First-principles data

TaMnB2 in Amm2, No. 38 (under biaxial strain of +0.75% in the (010) plane) was studied in PW91, where its near-Fermi-level density of states (DOS, window half-width ≈ 0.2 eV) equals 0.564 states/eV per atom and its average Fermi velocity equals 3.001 10⁵ m/s.

1T-TiSe2 (under 2 GPa pressure) was studied in r²SCAN+rVV10, where its atomic volume equals 21 Å3/atom. As measured, TiSe2 (P-3m1) at ambient pressure has a volume of 21.60 Å³/atom (diffraction).